Calculated properties

With r2SCAN, we obtain for CuAuCdZn (P4/nmm) a cell volume per atom of 15.8 Å³ per atom. With r2SCAN+U, we obtain for CoCrO(PO4) (C2/c) a cell volume per atom of 10.8 Å³ per atom. With r2SCAN+U, we obtain for BaLaCuFeO5 (Pmmm) a cell volume per atom of 13.3 Å³ per atom. With r2SCAN+U, we obtain for high-temperature V3O5 (C2/c) a cell volume per atom of 10.2 Å³ per atom. As measured, it has a volume of 10.17 Å³/atom (diffraction).